crystal; symmetry; expt.; theory; result
Cs2MgH4; Pnma, #62; -; r2SCAN; enthalpy of formation -0.3 eV/atom
Ra2PaTiO6; Fm-3m; -; r2SCAN; "largest atomic magnetic moment 0.62 Bohr magnetons; magnetization 0.00 T; energy advantage of parallel spin alignment over the best alternative arrangement -13 meV per magnetic atom"
ScMn4P2; P42/mnm, #136; -; r2SCAN; enthalpy of formation -0.7 eV/atom
Gd2Ru3Ir2Ga9; I4/mmm, #139; -; r2SCAN; volume 16 A^3/atom
NiFeS4; P21/c, #14; -; r2SCAN; volume 14 A^3/atom
CaCo2O4; I-4, #82; -; PBE; enthalpy of formation -1.5 eV/atom
TiICl2; C2/m; -; r²SCAN+U+rVV10; E_hull (compound itself excluded from the hull) 0 meV atom⁻¹
double perovskite Cs2NaFeCl6; Fm-3m; band gap 2.48 eV (cubic ordered double perovskite, single crystal, 90 K, optical absorption); r²SCAN+rVV10; theoretical VBM–CBM gap 1.7 eV